First-principles data

1. rhombohedral Mo2 O11 Pa2 [R-3m]: r2SCAN+D4 V/N 18.0 Å³/atom
2. cubic B2 Mg3 N4 [I2_13]: r²SCAN V/N 12.6 Å³/atom
3. rocksalt CsF [Fm-3m]: r2SCAN+rVV10 V/N 26.3 Å³/atom [expt.: volume = 27.11 Å³/atom (diffraction)]
4. orthorhombic Al1 B6 Np1 U1 [Pbam]: r²SCAN V/N 10.8 Å³/atom
5. orthorhombic Co1 Cs2 O3 [Cmcm]: HSE06 V/N 22.7 Å³/atom
6. trigonal Fe1 Li2 S2 [P3m1]: r2SCAN+rVV10 V/N 16.0 Å³/atom
7. Pt3Te2Se4 [P3m1]: optB86b-vdW V/N 21.9 Å³/atom
8. monoclinic Au2 Hg1 Se2 [C2/m]: r2SCAN+rVV10 V/N 25.9 Å³/atom
9. monoclinic Ca1 N3 Re1 [Cc]: r²SCAN V/N 21.3 Å³/atom
10. hexagonal Cs1 Nd1 S2 [P6_3/mmc]: r2SCAN+rVV10 V/N 30.8 Å³/atom
11. rhombohedral ordered Cs0.5Rb0.5I [R-3m]: PBE V/N 56.4 Å³/atom
12. trigonal Cl1 Ge1 I1 [P3m1]: rev-vdW-DF2 V/N 30.4 Å³/atom
13. monoclinic Ba1 O6 Ta1 W1 [P2/m], spin-unpolarized: r²SCAN V/N 13.2 Å³/atom
14. Ce3Pt2Sn3 [Cmcm]: r²SCAN V/N 25.4 Å³/atom
15. hexagonal Ca1 Cd1 Sn1 [P-62m]: r²SCAN V/N 26.5 Å³/atom
16. tetragonal Ba1 O5 Pt1 Sm2 [P4/mbm]: PBE V/N 15.0 Å³/atom [expt.: volume = 14.64 Å³/atom (diffraction)]
17. NbRh3Be [Pm-3m]: r²SCAN V/N 13.7 Å³/atom
18. monoclinic Ba1 Cr1 O4 [P2_1/m], spin-unpolarized: PBE V/N 16.1 Å³/atom [expt.: Ba1 Cr1 O4 (Pnma): volume = 15.38 Å³/atom (diffraction)]
19. orthorhombic Hg1 S1 [Cmcm]: r2SCAN+rVV10 V/N 25.9 Å³/atom [expt.: Hg1 S1 (F-43m): volume = 25.05 Å³/atom (diffraction)]
20. AgFeCl6 [P2/m]: r2SCAN+rVV10 V/N 23.6 Å³/atom
21. cubic Fe4 Sb12 Sr1 [Im-3]: r²SCAN V/N 23.1 Å³/atom
22. orthorhombic H3 K2 Pt1 [Cmmm]: r²SCAN V/N 20.1 Å³/atom
23. rhombohedral Br1 Li1 [R-3m]: r2SCAN+D4 V/N 25.4 Å³/atom [expt.: Br1 Li1 (Fm-3m): volume = 20.81 Å³/atom (diffraction)]
24. NaZr2VSe4 [R-3m]: r2SCAN+rVV10 V/N 20.5 Å³/atom
25. tetragonal F6 Li1 Mn2 [P4_2nm]: r2SCAN+U V/N 11.8 Å³/atom
26. FeScF6 [R-3]: r2SCAN+U V/N 14.0 Å³/atom
27. SmS2 [P21/c]: r2SCAN+rVV10 V/N 21.0 Å³/atom
28. Lu3AlO6 [R-3]: HSE06 V/N 12.4 Å³/atom
29. Ba2MnH6 [Fm-3m]: r²SCAN V/N 13.8 Å³/atom
30. orthorhombic As2 Mo1 Na2 Pd1 [Pccm]: r²SCAN V/N 20.1 Å³/atom
31. monoclinic Cl8 Cr3 V1 [C2/m]: r2SCAN+rVV10 V/N 22.0 Å³/atom
32. tetragonal Ba1 Br4 Zn1 [P-42_1c]: r²SCAN V/N 34.2 Å³/atom